Calculated properties

HfNbC (#160) was studied in SOGGA, where its electronic density of states near the Fermi level (within about 0.2 eV) equals 0.630 states/eV per atom, its mean Fermi velocity ⟨vF⟩ equals 3.975 10⁵ m/s, its directionally averaged bare plasma frequency equals 4.625 eV, its in-plane Drude plasma frequency equals 4.345 eV, its Drude plasma energy ħω_p along the c axis equals 5.139 eV and its (ρλ)_avg over directions equals 10.63 10⁻¹⁶ Ω m². Within r2SCAN, IrPdO2 (#166) is found to have a ΔHf of -0.50 eV/atom. Within MACE-MPA-0+D3(BJ) (machine-learned potential), Cu3AgCl4 (#121) (+0.8% (001) biaxial strain) is found to have a volume of 20.6 Å3/atom. MgHfNiZn (#216) was studied in LDA, where its ΔHf equals -0.28 eV/atom. Within AK13, Hg2Zn3S4Se (R3m) is found to have a theoretical direct gap Eg,dir of 1.436 eV. Within PBEsol, Ba5OSe4 (#71) is found to have a ΔHf of -2.08 eV/atom. Within r2SCAN+D3(BJ), In2Bi2Se5 (#164) (-3% (0001) biaxial strain) is found to have a lowest optical-branch frequency at the BZ center (negative for an imaginary mode) of 22.81 cm-1. ordered Sc0.5Al0.5N (#115) (at p = 8 GPa) was studied in PET-MAD-S 1.6 (machine-learned potential), where its volume equals 11.8 Å3/atom. Ba3La4O9 (#146) was studied in r2SCAN, where its lowest optical-branch frequency at the BZ center (negative for an imaginary mode) equals 43.70 cm-1, its ⟨ε∞⟩ equals 3.965, its long-wavelength refractive index n∞ averaged over polarisation directions equals 1.991 and its birefringence (ne − no) equals -0.014. HRhS2 (#31) (+2% (010) biaxial strain) was studied in HSE06+D3, where its unit-cell edge length a equals 3.596 Å, its unit cell dimension b equals 7.631 Å, its lattice parameter c equals 4.681 Å, its ρ equals 4.345 g cm⁻³, its mean nearest-neighbor separation equals 1.853 Å and its min. Rh–1NN distance equals 2.365 Å. Within r2SCAN+D3(BJ), Ga5N3O3 (#25) is found to have a highest Γ-point phonon frequency of the simulation cell of 859.9 cm-1. Hf2TiCoV4Ge4 (Amm2) was studied in r2SCAN, where its unit-cell edge length a equals 5.150 Å, its unit cell dimension b equals 5.152 Å, its lattice parameter c equals 14.05 Å, its ρ equals 8.534 g cm⁻³, its mean nearest-neighbor separation equals 2.586 Å and its min. Hf–1NN distance equals 2.644 Å. Al3BN4 (#215) was studied in rev-vdW-DF2 (remark: without LO-TO splitting), where its highest phonon wavenumber at q = 0 (without LO–TO splitting) equals 759 cm-1. Within PBEsol, MgAg2PbS4 (#111) is found to have a theoretical energy band gap of 0.00 eV. Y2Si2O7 (YPS) (#227) was studied in r2SCAN, where its lowest optical-branch frequency at the BZ center (negative for an imaginary mode) equals 74.95 cm-1. vacancy-ordered double perovskite rubidium hexachlorotitanate(IV) (#225) was studied in r2SCAN, where its volume equals 27.8 Å3/atom. When Rb2TiCl6 (Fm-3m) is measured, the volume is 27.13 Å³/atom (diffraction).